Calculated properties

Crystal & Space group & Case & expt. & Functional & Remark & Result \\
\hline
BiCuO₄ & Cmmm, no. 65 & -1% biaxial strain in the (001) plane & - & PBEsol & - & lowest optical phonon at the zone centre (negative if imaginary) 106.0 cm⁻¹ \\
MgBr₂ & R3̄m, no. 166 & - & MgBr2 (P-3m1): band gap = 8.2 eV & optPBE-vdW & - & theoretical band gap 4.29 eV \\
LaPdGa₂Si & Imm2, no. 44 & - & - & r²SCAN & - & lattice constant a 4.223 Å; lattice constant b 4.246 Å; lattice constant c 10.59 Å; density 7.221 g/cm³; mean distance to the nearest neighbour 2.646 Å \\
IrCu₂Al & F4̄3m, no. 216 & - & - & PBEsol & - & theoretical band gap 0.00 eV \\
TaRh₂Al₃ & P4mm, no. 99 & on the lattice of TaAg2Al3 & - & r²SCAN & doubtful: a control may not isolate what it is meant to, or may not be quite as described & resistivity times mean free path, ρλ (along c) 17.52 10⁻¹⁶ Ω m² \\
Cd2Hg2Se3Te & P3m1 & - & - & PBEsol & - & formation energy -0.33 eV/atom \\
ordered Cd₀.₄Zn₀.₆ & P3̄m1, no. 164 & - & - & r²SCAN & - & density of states within about 0.2 eV of the Fermi level 0.210 states/eV per atom \\
In₂GaAl₃Sb₆ & P3m1, no. 156 & - & - & LDA & doubtful: it includes the strain energy of another functional's geometry & formation energy -0.09 eV/atom \\
CrIr₃ & Pm3̄m, no. 221 & - & - & vdW-DF2 & - & formation energy -0.21 eV/atom \\
ordered MgSi₀.₅Ge₀.₅As₂ & I4̄, no. 82 & - & - & r2SCAN+rVV10 & - & hole mass (harmonic mean over directions) 0.248 m_e \\
MgCdZn₄Te₆ & P3m1, no. 156 & - & - & r²SCAN & without LO-TO splitting & highest zone-center phonon frequency 285 cm-1 \\
AlGeTe₃ & P3̄1m, no. 162 & - & - & r2SCAN+rVV10 & doubtful & mean electron effective mass 0.40 m_e \\
GdMoN3 & Cmcm & - & - & PBEsol & - & elastic Debye temperature 430.0 K \\
AuLi₃ & Pm3̄m, no. 221 & - & - & r²SCAN & without LO-TO splitting & highest zone-center phonon frequency 418 cm-1 \\
Cs₃TeO₄F & P4̄3m, no. 215 & +3% biaxial strain in the (111) plane & - & r2SCAN+D4 & without LO-TO splitting & highest zone-center phonon frequency 792 cm-1 \\
KAuCdS₂ & P2/c, no. 13 & - & - & PBEsol & - & volume 25.3 Å³/atom \\
ordered In₀.₅Al₀.₅Sb & R3m, no. 160 & - & - & LDA & - & theoretical band gap 0.17 eV \\
Mg₄SnSe₅ & Immm, no. 71 & - & - & HSE06 & - & theoretical band gap 0.90 eV \\
AgSeO₃ & P2₁/m, no. 11 & +4.5% biaxial strain in the (001) plane & - & PBEsol & - & energy relative to the unstrained cell 17.67 meV/atom; mean in-plane stress, positive in tension 4.643 GPa \\
Ir₂ZnAl & P4/mmm, no. 123 & - & - & vdW-DF3-opt2 & - & formation energy -0.60 eV/atom \\
CaSbNO2 & Ima2 & on the lattice of SrSbNO2 & - & MACE-MPA-0+D3(BJ) (machine-learned potential) & without LO-TO splitting & highest zone-center phonon frequency 770 cm-1 \\
W₃Te₄ & P6₃/m, no. 176 & +3% uniaxial strain along [1-100], other dimensions held & - & r²SCAN & - & density of states within about 0.4 eV of the Fermi level 0.589 states/eV per atom; energy relative to the unstrained cell 4.796 meV/atom; uniaxial stress, positive in tension 1.908 GPa \\
HP1-SiS₂ & - & - & SiS2 (I-42d): volume = 21.34 Å³/atom (diffraction) & r2SCAN+D3(BJ) & - & volume 22.8 Å³/atom \\
ordered Ba₂GeSe₀.₅S₃.₅ & P1, no. 1 & - & - & PBEsol & - & mean electronic relative permittivity 5.502; long-wavelength refractive index (mean over directions) 2.346 \\
In4NP3 & R3m & +1% biaxial strain in the (0001) plane & - & PET-OMAD-S (machine-learned potential) & - & energy relative to the unstrained cell 1.958 meV/atom; mean in-plane stress, positive in tension 1.365 GPa \\
Zr3Au & P4/mmm & - & - & PBEsol & - & resistivity times mean free path, ρλ (in the basal plane) 15.98 10⁻¹⁶ Ω m²; resistivity times mean free path, ρλ (along c) 25.16 10⁻¹⁶ Ω m² \\
CuPF₆ & Fm3̄m, no. 225 & - & - & HSE06 & - & theoretical smallest direct gap 3.335 eV \\
Ti₂PtSi₂ & Immm, no. 71 & - & - & PBEsol & - & phonon-limited resistivity at 300 K 30.4 μΩ cm \\
Cs4TlCl5 & I4 & -1.2% uniaxial strain along [100] & - & HSE06 & - & theoretical band gap 5.22 eV \\
CdZn₅S₄Se₂ & P3m1, no. 156 & +1.12% shear strain between [11-20] and [1-100] & - & DD-RSH-CAM+SOC & - & theoretical band gap 2.17 eV \\
BaMgOPo & P6₃mc, no. 186 & +1% biaxial strain in the (0001) plane & - & HISS+SOC & - & volume 28.7 Å³/atom \\
Hf₂InN & P6₃/mmc, no. 194 & +1% biaxial strain in the (11-20) plane & unstrained Hf2InN (Cr2AlC type, P63/mmc): c = 14.74 Å & r²SCAN & - & lattice constant a 3.254 Å; lattice constant c 14.92 Å; density 11.88 g/cm³; mean distance to the nearest neighbour 2.461 Å; shortest distance from Hf to its first shell of neighbours 2.247 Å; longest distance from Hf to its first shell of neighbours 2.267 Å \\